DFT results

We ran HSE06@PBE on galena (PbS) (space group Fm-3m) (-0.5% biaxial strain in the (001) plane) and found that its calculated E_g is 0.8 eV. Measurements on unstrained PbS (Fm-3m) find a band gap of 0.41 eV (bulk).

When Si5C4Ge (space group No. 44) (uniaxial strain ε = -1% along [010]) is calculated with DFT (r2SCAN), the calculated E_g is 0.0 eV.

We ran HSE06@PBE on AlGaO3 (space group No. 148) and found that its calculated E_g is 5.9 eV. Experimentally, AlGaO3 (alloy, R-3c) has a band gap of 6.45 eV (film, XPS energy-loss onset).

When Zr3HfO8 (space group No. 47) is calculated with DFT (r2SCAN), the calculated E_g is 4.1 eV.

When InGa2AlO6 (space group R3) is calculated with GW (G₀W₀@PBE), the calculated E_g is 4.4 eV.

When 1T-hafnium disulfide (space group No. 164) ((0001) biaxial strain, ε = -1.5%) is calculated with HSE06@PBE, the calculated E_g is 1.6 eV. In the lab, unstrained HfS2 (1T layered, P-3m1) shows a band gap of 2.0 eV.

When TiSnPb2O6 (space group No. 25) is calculated with hybrid DFT (HSE06), the calculated E_g is 3.1 eV.

When NbTaNa2O6 (space group No. 146) is calculated with HSE06@PBE, the calculated E_g is 6.2 eV.